AlAgPtIr (space group P4mm, tetragonal) by SevenNet-l3i5 (machine-learned potential) => shear modulus (Hill average) 43.28 GPa, Young's modulus (Hill average) 119.4 GPa, elastic constant C11 241.4 GPa, elastic constant C12 120.3 GPa, elastic constant C13 142.5 GPa, elastic constant C33 194.9 GPa
In2GaNAs2 (space group Cm) by PET-OMat-S (machine-learned potential) => shear modulus (Hill average) 33.49 GPa, Young's modulus (Hill average) 86.29 GPa, Poisson's ratio (Hill average) 0.288, Vickers hardness (empirical estimate) 5.057 GPa, longitudinal speed of sound in a polycrystal 4.436 km/s, transverse speed of sound in a polycrystal 2.420 km/s
w-BN (space group P63mc) by PET-OMat-S (machine-learned potential) => shear modulus (Hill average) 376.2 GPa, Young's modulus (Hill average) 837.1 GPa, elastic constant C11 910.2 GPa, elastic constant C12 143.6 GPa, elastic constant C13 28.08 GPa, elastic constant C33 1021 GPa [measured: BN (hexagonal, P63/mmc): Young's modulus 35 GPa (ceramic, hot-pressed, perpendicular direction); BN (zincblende, F-43m): shear modulus 399 GPa (single crystal, Brillouin scattering)]
ScAlO3 (space group P4/mbm) by rigid-ion Morse (force field) => shear modulus (Hill average) 114.6 GPa, Young's modulus (Hill average) 286.1 GPa, energy relative to the R-3c structure 93.11 meV/atom, Poisson's ratio (Hill average) 0.248, longitudinal speed of sound in a polycrystal 9.200 km/s, transverse speed of sound in a polycrystal 5.326 km/s [measured: ScAlO3 (Pnma): longitudinal speed of sound 9.25 km/s (polycrystal, bulk density 4.15 g/cm3); ScAlO3 (perovskite, Pnma): shear modulus 140 GPa (isotropic aggregate value), transverse speed of sound 5.72 km/s (isotropic aggregate value)]